First-principles data

2H-carborundum, started as wurtzite
functional: rev-vdW-DF2
calculated smallest direct gap: 3.977 eV
experimental value: SiC (3C, F-43m): smallest direct gap = 6.0 eV (298 K)

ordered Mg0.5Cd0.5S0.5Se0.5 (Pmm2, #25), -0.5% uniaxial strain along [010]
functional: HSE06@PBE
calculated smallest direct gap: 2.572 eV

KNbO3 (P4mm), -1.5% uniaxial strain along [110]
functional: r2SCAN+D3(BJ)-ATM
calculated smallest direct gap: 2.874 eV

AlGa2P3 (R3, #146)
functional: HSE06@PBE
calculated smallest direct gap: 2.236 eV

RbH2PO4 (P21/m)
functional: PBE
calculated smallest direct gap: 5.150 eV

HfSnPt2S8 (C2/m), on the lattice of TiSnPt2S8
functional: PBE
calculated smallest direct gap: 0.890 eV

ordered Ga0.5Al0.5N (P3m1, #156)
functional: PBE
calculated smallest direct gap: 2.895 eV

LaScTa2O8 (P2)
functional: PBE0
calculated smallest direct gap: 6.358 eV

baddeleyite titanium(IV) oxide, -1% biaxial strain in the (010) plane
functional: HSE03
calculated smallest direct gap: 3.437 eV
experimental value: unstrained TiO2 (anatase, I41/amd): smallest direct gap = 3.98 eV (experiment quoted from earlier work)

ordered In0.75Al0.25N (P3m1, #156)
functional: HSE06@PBE
calculated smallest direct gap: 1.205 eV

ordered BaTi0.5Zr0.5O3 (P4/mmm, #123), -2% uniaxial strain along [100]
functional: r2SCAN
calculated smallest direct gap: 2.720 eV

TlAu3NI (P3m1)
functional: PBEsol
calculated smallest direct gap: 0.427 eV

NaAgCl2 (P4/mmm)
functional: PBE
calculated smallest direct gap: 3.429 eV

kalsilite (AlKSiO4) (P63, #173)
functional: HSE06@PBE
calculated smallest direct gap: 6.413 eV

ordered AlP0.875As0.125 (R3, #146), on the lattice of Ga8P7As
functional: r2SCAN+D3(BJ)
calculated smallest direct gap: 1.347 eV

spinel Rh2MgO4, -2% uniaxial strain along [001]
functional: PBEsol
calculated smallest direct gap: 1.046 eV

AlB2N2P (Cm)
functional: LDA
calculated smallest direct gap: 1.622 eV

rock-salt strontium monoselenide, +2% biaxial strain in the (001) plane
functional: PBE0
calculated smallest direct gap: 4.380 eV
experimental value: unstrained SrSe (Fm-3m): smallest direct gap = 4.47 eV (single crystal, optical spectra)

CdI2-type hafnium(IV) sulfide, +3% biaxial strain in the (0001) plane
functional: PBEsol
calculated smallest direct gap: 1.522 eV

SnCa3I8 (P3m1, #156), -0.5% biaxial strain in the (0001) plane
functional: GLLB-SC
calculated smallest direct gap: 3.507 eV

Al2HgSe4 (Fd-3m, #227)
functional: r2SCAN
calculated smallest direct gap: 0.933 eV

beta′-molybdic anhydride (P21/c, #14), -1% biaxial strain in the (001) plane
functional: r2SCAN
calculated smallest direct gap: 2.059 eV
experimental value: MoO3 (orthorhombic alpha-MoO3, Pnma): smallest direct gap = 3.2 eV (nanostructure, diffuse reflectance spectroscopy)

wurtzite cadmium monosulfide, -1.6% uniaxial strain along [11-20]
functional: PBE0
calculated smallest direct gap: 2.682 eV
experimental value: unstrained CdS (P63mc): band gap = 2.4 eV (bulk)

HfTiO4 (C2/m), +1.5% biaxial strain in the (001) plane
functional: B3LYP+D3(BJ)-ATM
calculated smallest direct gap: 5.270 eV